Q: What does HSE06@PBE give for Li₂GaAlO₄ [C2/m, monoclinic] (biaxial ε∥ = -3%, (010) plane)?
A: The calculated lowest direct bandgap is 7.000 eV.

Task: estimate the rVV10 result for ZrPtSi [Pnma] (+3% biaxial strain in the (001) plane).
Answer: calculated bandgap energy 0.0 eV

Q: What does DFT (LDA) give for Fe2CO [R-3m] (no spin)?
A: The cell parameter a is 2.874 Å, the c-axis lattice parameter is 13.58 Å, the crystal density is 7.165 g cm⁻³ and the average nearest-neighbor distance is 1.950 Å.

Q: What does DFT-r2SCAN give for MgCdHg2Te4 [Pmm2] (+0.75% uniaxial strain along [001])?
A: The cell parameter a is 4.627 Å, the b lattice parameter is 9.244 Å, the c-axis lattice parameter is 6.556 Å, the crystal density is 6.207 g cm⁻³, the average nearest-neighbor distance is 2.820 Å and the min. Hg–1NN distance is 2.846 Å.

Q: What does DFT-r2SCAN give for sulvanite-type copper tantalum selenide (uniaxial ε_[111] = +2.4%, ε⊥ = 0)?
A: The frequency of the lowest Γ-point optical mode (negative values denote imaginary frequencies) is 74.97 cm^-1, the average high-frequency dielectric constant is 6.416, the polarization-averaged long-wavelength refractive index is 2.533 and the birefringence Δn (ne − no) is 0.020.

Q: What does LAK give for GeCPb6 [Cm] (remark: doubtful: it includes the strain energy of another functional's geometry)?
A: The formation enthalpy is 0.4 eV/atom.

Task: estimate the AM05 result for ordered CdS₀.₇₅Se₀.₂₅ [Amm2, orthorhombic] (-1.5% uniaxial deformation along [010]).
Answer: strain-induced change in total energy 0.873 meV/atom and uniaxial stress σ (positive in tension) -0.736 GPa

Q: What does SevenNet-0 (machine-learned potential) give for PbTi₂HfS₆ [P4/mmm, tetragonal] (remark: doubtful: it relaxed to a cell whose proportions differ from the given one's by over 8%)?
A: The elastic stiffness constant C44 is 6.89 GPa, the polycrystalline Poisson's ratio ν (Hill average) is 0.406, the longitudinal sound speed in the polycrystalline material is 4.271 km s⁻¹, the polycrystalline transverse sound velocity is 1.699 km s⁻¹ and the Debye characteristic temperature from elastic data is 211.6 K.

Q: What does PET-OMat-S (machine-learned potential) give for a sheet of CuSnO2?
A: The mean in-plane stiffness (2D Young's modulus) is 58.46 N/m.

Task: estimate the r2SCAN+D3(BJ) result for SnZnO₂ [Pm, monoclinic] (at 2 gigapascals).
Answer: calculated bandgap energy 0.0 eV

Q: What does DFT (LDA) give for half-Heusler ZrCoBi?
A: The calculated lowest direct bandgap is 1.756 eV.

Q: What does vdW-DF-C09 give for tungsten trisulfide [P4/mbm, tetragonal] (remark: doubtful: it includes the strain energy of another functional's geometry)?
A: The formation enthalpy is -0.3 eV/atom.

Task: estimate the DFT-r2SCAN result for ordered Mg₀.₆Zn₀.₄O [R3̄m, rhombohedral] (uniaxial ε_[11̄00] = -3%, ε⊥ = 0).
Answer: calculated bandgap energy 3.2 eV

Q: What does DFT-PBE give for Ti₃Sn [Pm3̄m, cubic]?
A: The cell parameter a is 4.164 Å, the crystal density is 6.034 g cm⁻³ and the average nearest-neighbor distance is 2.944 Å.
When Ti3Sn (P63/mmc) is measured, the density is 6 g/cm³.

Q: What does DFT-PBE give for ordered InP₀.₅Sb₀.₅ [P3m1, trigonal] (at 3 gigapascals)?
A: The density of electronic states g(E) within roughly 0.2 eV on either side of the Fermi level is 0.059 states/eV per atom.

Task: estimate the DFT-r2SCAN result for BaSb2O6 [P-31m].
Answer: frequency of the lowest Γ-point optical mode (negative values denote imaginary frequencies) 91.84 cm^-1

Task: estimate the DFT-PBEsol result for TaVO₅ [P2₁/m, monoclinic] (biaxial ε∥ = -1.2%, (001) plane) (remark: doubtful).
Answer: mh* (harmonic average over directions) 2.677 m0

Task: estimate the LDA (VWN) result for zirconium diselenide [P3̄m1, trigonal].
Answer: calculated bandgap energy 0.0 eV
As measured, it has a band gap of 1.12 eV (single crystal, optical absorption).

Task: estimate the Stillinger-Weber (force field) result for ordered HgS₀.₂₅Te₀.₇₅ [Pmm2, orthorhombic].
Answer: compression modulus 47 GPa

Q: What does DFT-r2SCAN give for CaF2-type platinum dialuminide (keeping the PtGa₂ lattice)?
A: The density of electronic states g(E) within roughly 0.2 eV on either side of the Fermi level is 0.377 states/eV per atom and the average Fermi velocity is 10.38 10⁵ m/s.

Q: What does r2SCAN+D3(BJ) give for Ga₂CS [R3m, rhombohedral]?
A: The mh* (harmonic average over directions) is 0.307 m0.

Q: What does PBE+D3(BJ) give for Tl₃Cu₅O₄ [Cm, monoclinic] (remark: doubtful)?
A: The me* is 0.36 m0.

Q: What does EAM (force field) give for Fe₂CoNi [R3m, rhombohedral] (remark: without LO-TO splitting)?
A: The highest phonon wavenumber at q = 0 (without LO–TO splitting) is 293 cm^-1.

Task: estimate the GFN1-xTB (tight binding) result for 6H-SiC [P63mc].
Answer: me* 0.60 m0
Experiment gives it an electron mass of 0.69 m_e (6H).

Task: estimate the DFT-PBEsol result for ordered Ca₃P₀.₅As₁.₅ [R3̄m, rhombohedral].
Answer: calculated lowest direct bandgap 0.869 eV

Task: estimate the DFT-PBE result for Sc₃TiN₄ [Pm3̄m, cubic] (ε_biax = +1.5% in the (110) plane, all other strains zero).
Answer: average nearest-neighbor distance 2.238 Å, min. Sc–1NN distance 2.238 Å and distance from Sc to its farthest first-shell neighbor 2.255 Å

Task: estimate the PW91 result for WSeTe [P63mc].
Answer: calculated bandgap energy 0.7 eV

Task: estimate the DFT-PBEsol result for GaAl3O6 [R-3] (+3% uniaxial strain along [0001]).
Answer: calculated bandgap energy 4.3 eV
Experiment gives GaAl3O6 (alloy, R-3c) a band gap of 7.88 eV (film, XPS energy-loss onset).

Q: What does DFT-PBE give for YScSi₂O₇ [C2, monoclinic] (remark: without LO-TO splitting)?
A: The highest phonon wavenumber at q = 0 (without LO–TO splitting) is 1026 cm^-1.

Task: estimate the PET-OMat-S (machine-learned potential) result for ScAlN2 [R3m] (+1.5% biaxial strain in the (10-10) plane).
Answer: strain-induced change in total energy 5.405 meV/atom and mean in-plane stress σ∥ (positive = tensile) 4.452 GPa

Q: What does DFT-PBE give for Au₂PbP₂ [Cmcm, orthorhombic]?
A: The cell volume per atom is 22 Å³/atom.
Experimentally, it has a volume of 20.64 Å³/atom (diffraction).

Task: estimate the DFT (LDA) result for K₂O₆BrCl [R3m, rhombohedral] (+3.6% uniaxial deformation along [11̄00]).
Answer: me* 0.99 m0